- cubic perovskite lead metastannate, at 8 GPa: DFT-LDA mean atomic volume 12.5 Å3/atom; vs lab value: PbSnO3 (Fd-3m) at ambient pressure: volume = 15.39 Å³/atom (diffraction)
- tetragonal Ba2 Cu3 O8 Y1 in P4/mmm: GGA-PBEsol mean atomic volume 12.1 Å3/atom
- orthorhombic Ag3 Cu2 Ga1 Ni2 in Pmmm: GGA-PBE mean atomic volume 14.2 Å3/atom
- cubic Al3 Co4 Ti1 in Im-3m: PET-OMat-S (machine-learned potential) mean atomic volume 12.0 Å3/atom
- rhombohedral scandium aluminate in R3c: MACE-MPA-0 (machine-learned potential) mean atomic volume 10.0 Å3/atom; vs lab value: ScAlO3 (Pnma): volume = 9.30 Å³/atom (293 K, diffraction)
- orthorhombic O6 Pb1 Ru2 Sr1 in Amm2, +1.6% biaxial strain in the (001) plane: MACE-MPA-0 (machine-learned potential) mean atomic volume 12.9 Å3/atom
- orthorhombic O6 Sn1 Ti2 in C222: MACE-MPA-0+D3(BJ) (machine-learned potential) mean atomic volume 21.1 Å3/atom
- ZrGeSiO6 in P2: SevenNet-l3i5 (machine-learned potential) mean atomic volume 18.7 Å3/atom
- cubic In1 Sn3 in Pm-3m: GGA-PBEsol mean atomic volume 26.3 Å3/atom
- orthorhombic As1 Bi1 Ga1 P1 in Pmm2: PET-MAD-S 1.6 (machine-learned potential) mean atomic volume 27.6 Å3/atom
- tetragonal Cs1 I1 K1 N1 O8 in I-4m2: PET-MAD-S 1.6 (machine-learned potential) mean atomic volume 18.4 Å3/atom
- orthorhombic Ca3 O4 Zn1 in Pmm2: vdW-DF-cx mean atomic volume 15.1 Å3/atom
- rhombohedral Mg2 O7 Zn5 in R3m: GGA-PBE mean atomic volume 12.3 Å3/atom
- cubic tin in Ia-3: GFN1-xTB (tight binding) mean atomic volume 30.0 Å3/atom; vs lab value: Sn (I41/amd): volume = 27.06 Å³/atom (298 K, diffraction)
- tetragonal Bi1 Cu1 O1 Se1 in P4/nmm: DFT-LDA mean atomic volume 16.7 Å3/atom
- orthorhombic ordered Hf0.5Ti0.5Si in Pmc21: PET-OMAD-S (machine-learned potential) mean atomic volume 15.7 Å3/atom